formula  space group  case  functional  remark  result  experimental value
Cs2SnHgBr6  R-3  -  HISS  -  calculated smallest direct gap 2.030 eV; hole mass (harmonic mean over directions) 0.415 m_e  -
orthorhombic uranyl oxide  P2₁2₁2₁, no. 19  (100) surface plane, slab thickness = 5.2 Å  PBEsol+U  -  calculated smallest direct gap 2.829 eV  bulk UO3 (P21): band gap 2.17 eV (experimental value quoted from Idriss)
MgAl2Se4  R-3m  -  HSE03+SOC  -  calculated smallest direct gap 1.811 eV; hole mass (harmonic mean over directions) 0.670 m_e  -
orthorhombic ytterbium dibromide  Pnnm, no. 58  -  HSE06  doubtful: two programs disagree under PBEsol; 4f levels left out  calculated smallest direct gap 5.764 eV  -
monoclinic ordered In₀.₅Al₀.₅P₀.₅As₀.₅  Cm, no. 8  -  sX-LDA  -  calculated smallest direct gap 1.434 eV  -
monoclinic Pb1 S1 Sn1 Te1  P2₁/m, no. 11  (010) surface plane, slab thickness = 4.3 Å  r²SCAN  -  calculated smallest direct gap 1.609 eV  -
Cs3Rb3Bi2  -  (11-20) film, about 10 Å thick  r²SCAN  doubtful: the gap is so narrow that the bands may be crossed or inverted  calculated smallest direct gap 0.058 eV  -
tetragonal calcium squarate  I4₁/amd, no. 141  (110) surface plane, slab thickness = 7.3 Å  PBEsol  -  calculated smallest direct gap 3.225 eV  -
orthorhombic dimagnesium silicate  Fddd, no. 70  (001) surface plane, slab thickness = 13.5 Å  HSE06  -  calculated smallest direct gap 5.133 eV  bulk Mg2SiO4 (forsterite, Pnma): band gap 8.8 eV
monoclinic ordered HfS₁.₅Se₀.₅  P2₁/m, no. 11  -  rVV10  -  calculated smallest direct gap 0.835 eV  -
monoclinic ordered SnMoS₂.₅Se₁.₅  Cm, no. 8  ultrathin sheet, 2-layer-thick film  HISS  -  calculated smallest direct gap 0.845 eV  -
Mg3SSe2  Immm  (010) surface, 10.7 Å film  r²SCAN  -  calculated smallest direct gap 3.100 eV  -
tetragonal Fr2 Nb1 Rb1 Te4  I4̄2m, no. 121  -  vdW-DF-cx  -  calculated smallest direct gap 1.274 eV  -
W2S3Se  P21/m  -  r2SCAN+D3(BJ)  -  calculated smallest direct gap 1.617 eV  -
wolframite-type scandium orthoniobate  P2/c, no. 13  -  HSE06  -  calculated smallest direct gap 5.228 eV  band gap 4.8 eV (monoclinic wolframite-type, powder, UV-vis diffuse reflectance)
monoclinic As1 Ga4 N1 P2  Cm, no. 8  -  HSE06  -  calculated smallest direct gap 0.457 eV  -
orthorhombic Ir1 P1 Te1  Pca2₁, no. 29  (010) surface plane, slab thickness = 18.2 Å  r²SCAN  -  calculated smallest direct gap 0.989 eV  -
wurtzite aluminium phosphide  P6₃mc, no. 186  (112̄0) surface plane, slab thickness = 7.7 Å  HSE06@PBE  -  calculated smallest direct gap 2.729 eV  bulk AlP (F-43m): smallest direct gap 3.6 eV (298 K, at zone centre)
orthorhombic Cs1 Li2 Sb1  Pmmn, no. 59  (100) surface plane, slab thickness = 19.1 Å  HSE06  -  calculated smallest direct gap 1.626 eV  -
monoclinic Cs2 Ge3 Te5  C2/m, no. 12  (010) surface plane, slab thickness = 4.3 Å  HSE06  -  calculated smallest direct gap 1.104 eV  -
CaTlBr3  P21/m  sheet, 2 layers  r2SCAN+rVV10  -  calculated smallest direct gap 4.224 eV  -
SrAu2SnS4  I222  (100) surface, 9.7 Å film  HSE06  -  calculated smallest direct gap 2.481 eV  -
tetragonal palladium(II) sulfide  P4₂/mmc, no. 131  (101) surface plane, slab thickness = 9.1 Å  HSE06  -  calculated smallest direct gap 1.431 eV  bulk PdS (P42/m): band gap 1.6 eV
orthorhombic ordered RbCl₀.₂I₀.₈  Immm, no. 71  (100) surface plane, slab thickness = 10.0 Å  WC  -  calculated smallest direct gap 3.741 eV  -